1. Sr3Cu4Zn4 in Immm: DFT-r2SCAN (remark: metallic, and in good metals electrons carry most of the heat) bulk over shear modulus 3.36, longitudinal sound speed 3.65 km/s, transverse sound speed 1.69 km/s, mean sound speed 1.90 km/s, Debye temperature 204 K, minimum lattice thermal conductivity 0.51 W/(m K)
2. CdAl2Cl8 in Pc: r2SCAN+rVV10 bulk over shear modulus 1.89, longitudinal sound speed 3.02 km/s, transverse sound speed 1.68 km/s, mean sound speed 1.87 km/s, Debye temperature 188 K, minimum lattice thermal conductivity 0.40 W/(m K)
3. C14H24Cl12MnN8Nb6 in Fm-3m: r2SCAN+rVV10 bulk over shear modulus 3.14, longitudinal sound speed 4.26 km/s, transverse sound speed 2.01 km/s, mean sound speed 2.27 km/s, Debye temperature 280 K, minimum lattice thermal conductivity 0.80 W/(m K)
4. Sn3TeSe8 in R-3m: r2SCAN+rVV10 bulk over shear modulus 1.83, longitudinal sound speed 3.03 km/s, transverse sound speed 1.70 km/s, mean sound speed 1.90 km/s, Debye temperature 188 K, minimum lattice thermal conductivity 0.40 W/(m K)
5. ZrOS in P213: DFT-r2SCAN bulk over shear modulus 2.45, longitudinal sound speed 6.68 km/s, transverse sound speed 3.44 km/s, mean sound speed 3.85 km/s, Debye temperature 459 K, minimum lattice thermal conductivity 1.2 W/(m K)
6. ZnAl5 in P4/mmm: DFT-r2SCAN (remark: metallic, and in good metals electrons carry most of the heat) bulk over shear modulus 2.25, longitudinal sound speed 6.46 km/s, transverse sound speed 3.41 km/s, mean sound speed 3.81 km/s, Debye temperature 454 K, minimum lattice thermal conductivity 1.2 W/(m K)
7. Zn5Al3 in Cmmm: DFT-r2SCAN (remark: metallic, and in good metals electrons carry most of the heat) bulk over shear modulus 3.58, longitudinal sound speed 4.65 km/s, transverse sound speed 2.10 km/s, mean sound speed 2.37 km/s, Debye temperature 285 K, minimum lattice thermal conductivity 0.81 W/(m K)
8. La2Pd4ZnGe3 in P-4m2: DFT-r2SCAN (remark: metallic, and in good metals electrons carry most of the heat) bulk over shear modulus 4.08, longitudinal sound speed 4.24 km/s, transverse sound speed 1.82 km/s, mean sound speed 2.06 km/s, Debye temperature 228 K, minimum lattice thermal conductivity 0.61 W/(m K)
9. Y5IrCu4 in P4/mmm: DFT-r2SCAN (remark: metallic, and in good metals electrons carry most of the heat) bulk over shear modulus 2.42, longitudinal sound speed 4.22 km/s, transverse sound speed 2.18 km/s, mean sound speed 2.44 km/s, Debye temperature 264 K, minimum lattice thermal conductivity 0.63 W/(m K)
10. ordered Mo3Ga0.5Al0.5 in Pm-3: DFT-r2SCAN (remark: metallic, and in good metals electrons carry most of the heat) bulk over shear modulus 1.86, longitudinal sound speed 6.67 km/s, transverse sound speed 3.73 km/s, mean sound speed 4.15 km/s, Debye temperature 500 K, minimum lattice thermal conductivity 1.3 W/(m K)
11. YMgPtAu in F-43m: DFT-r2SCAN (remark: metallic, and in good metals electrons carry most of the heat) bulk over shear modulus 6.42, longitudinal sound speed 3.43 km/s, transverse sound speed 1.23 km/s, mean sound speed 1.40 km/s, Debye temperature 154 K, minimum lattice thermal conductivity 0.45 W/(m K)
12. SrLaRh2N2 in P-4m2: DFT-r2SCAN (remark: metallic, and in good metals electrons carry most of the heat) bulk over shear modulus 2.45, longitudinal sound speed 5.13 km/s, transverse sound speed 2.64 km/s, mean sound speed 2.95 km/s, Debye temperature 334 K, minimum lattice thermal conductivity 0.83 W/(m K)
13. CuNiTe2 in P-4m2: r2SCAN+rVV10 (remark: metallic, and in good metals electrons carry most of the heat) bulk over shear modulus 2.17, longitudinal sound speed 2.97 km/s, transverse sound speed 1.59 km/s, mean sound speed 1.77 km/s, Debye temperature 190 K, minimum lattice thermal conductivity 0.44 W/(m K)
14. LiTaSiO5 in P21/c: DFT-r2SCAN bulk over shear modulus 2.04, longitudinal sound speed 6.60 km/s, transverse sound speed 3.59 km/s, mean sound speed 4.01 km/s, Debye temperature 522 K, minimum lattice thermal conductivity 1.5 W/(m K)
15. Cu3VTe3Se in R3m: DFT-r2SCAN bulk over shear modulus 1.64, longitudinal sound speed 3.31 km/s, transverse sound speed 1.92 km/s, mean sound speed 2.13 km/s, Debye temperature 217 K, minimum lattice thermal conductivity 0.47 W/(m K)
16. Cu2AuSn4 in R-3m: DFT-r2SCAN (remark: metallic, and in good metals electrons carry most of the heat) bulk over shear modulus 2.91, longitudinal sound speed 3.66 km/s, transverse sound speed 1.78 km/s, mean sound speed 2.00 km/s, Debye temperature 215 K, minimum lattice thermal conductivity 0.52 W/(m K)
17. MgRh6SiSb3 in P-6m2: DFT-r2SCAN (remark: metallic, and in good metals electrons carry most of the heat) bulk over shear modulus 4.91, longitudinal sound speed 4.85 km/s, transverse sound speed 1.94 km/s, mean sound speed 2.20 km/s, Debye temperature 256 K, minimum lattice thermal conductivity 0.74 W/(m K)
18. La4GaSe3 in Pm-3m: r2SCAN+rVV10 (remark: metallic, and in good metals electrons carry most of the heat) bulk over shear modulus 1.74, longitudinal sound speed 4.41 km/s, transverse sound speed 2.51 km/s, mean sound speed 2.79 km/s, Debye temperature 272 K, minimum lattice thermal conductivity 0.56 W/(m K)
19. HfTi4Ir in C2/m: DFT-r2SCAN (remark: metallic, and in good metals electrons carry most of the heat) bulk over shear modulus 1.96, longitudinal sound speed 5.11 km/s, transverse sound speed 2.81 km/s, mean sound speed 3.14 km/s, Debye temperature 362 K, minimum lattice thermal conductivity 0.90 W/(m K)
20. K2LiAlP2 in Ibam: DFT-r2SCAN bulk over shear modulus 1.49, longitudinal sound speed 5.32 km/s, transverse sound speed 3.17 km/s, mean sound speed 3.51 km/s, Debye temperature 367 K, minimum lattice thermal conductivity 0.80 W/(m K)
21. copper barium tin sulfide in P3121: DFT-r2SCAN bulk over shear modulus 2.12, longitudinal sound speed 4.58 km/s, transverse sound speed 2.46 km/s, mean sound speed 2.75 km/s, Debye temperature 287 K, minimum lattice thermal conductivity 0.65 W/(m K); vs lab value: Debye temperature 275 K (from the low-temperature heat capacity, on a polycrystal)
22. perovskite praseodymium scandate: DFT-r2SCAN bulk over shear modulus 1.96, longitudinal sound speed 6.99 km/s, transverse sound speed 3.85 km/s, mean sound speed 4.29 km/s, Debye temperature 541 K, minimum lattice thermal conductivity 1.5 W/(m K)
23. CaY4Pd5 in P4/mmm: DFT-r2SCAN (remark: metallic, and in good metals electrons carry most of the heat) bulk over shear modulus 2.59, longitudinal sound speed 4.19 km/s, transverse sound speed 2.12 km/s, mean sound speed 2.37 km/s, Debye temperature 254 K, minimum lattice thermal conductivity 0.61 W/(m K)
24. ScCu5Al7 in Imm2: DFT-r2SCAN (remark: metallic, and in good metals electrons carry most of the heat) bulk over shear modulus 1.52, longitudinal sound speed 6.83 km/s, transverse sound speed 4.05 km/s, mean sound speed 4.48 km/s, Debye temperature 551 K, minimum lattice thermal conductivity 1.4 W/(m K)
25. CaIrIn5 in P4/mmm: DFT-r2SCAN (remark: metallic, and in good metals electrons carry most of the heat) bulk over shear modulus 1.90, longitudinal sound speed 3.75 km/s, transverse sound speed 2.08 km/s, mean sound speed 2.32 km/s, Debye temperature 242 K, minimum lattice thermal conductivity 0.54 W/(m K)
26. Sr6Zn5 in Immm: DFT-r2SCAN (remark: metallic, and in good metals electrons carry most of the heat) bulk over shear modulus 1.52, longitudinal sound speed 3.36 km/s, transverse sound speed 1.99 km/s, mean sound speed 2.21 km/s, Debye temperature 207 K, minimum lattice thermal conductivity 0.41 W/(m K)
27. Tb4PdGa12 in Im-3m: DFT-r2SCAN (remark: metallic, and in good metals electrons carry most of the heat) bulk over shear modulus 1.45, longitudinal sound speed 4.48 km/s, transverse sound speed 2.69 km/s, mean sound speed 2.97 km/s, Debye temperature 334 K, minimum lattice thermal conductivity 0.78 W/(m K)
28. Mg8Sn3Si in Pm-3m: DFT-r2SCAN bulk over shear modulus 1.24, longitudinal sound speed 5.57 km/s, transverse sound speed 3.48 km/s, mean sound speed 3.83 km/s, Debye temperature 392 K, minimum lattice thermal conductivity 0.82 W/(m K)
29. Y4GaAl12 in Im-3m: DFT-r2SCAN (remark: metallic, and in good metals electrons carry most of the heat) bulk over shear modulus 2.76, longitudinal sound speed 5.39 km/s, transverse sound speed 2.66 km/s, mean sound speed 2.99 km/s, Debye temperature 331 K, minimum lattice thermal conductivity 0.82 W/(m K)
30. Nb4FeSi3 in I4/mcm: DFT-r2SCAN (remark: metallic, and in good metals electrons carry most of the heat) bulk over shear modulus 1.92, longitudinal sound speed 6.87 km/s, transverse sound speed 3.81 km/s, mean sound speed 4.25 km/s, Debye temperature 512 K, minimum lattice thermal conductivity 1.3 W/(m K)
31. C6H4CrErNO6 in P212121: r2SCAN+rVV10 bulk over shear modulus 2.32, longitudinal sound speed 4.99 km/s, transverse sound speed 2.61 km/s, mean sound speed 2.92 km/s, Debye temperature 388 K, minimum lattice thermal conductivity 1.1 W/(m K)
32. NbRh in Pmma: DFT-r2SCAN (remark: metallic, and in good metals electrons carry most of the heat) bulk over shear modulus 3.39, longitudinal sound speed 5.61 km/s, transverse sound speed 2.58 km/s, mean sound speed 2.91 km/s, Debye temperature 346 K, minimum lattice thermal conductivity 0.96 W/(m K)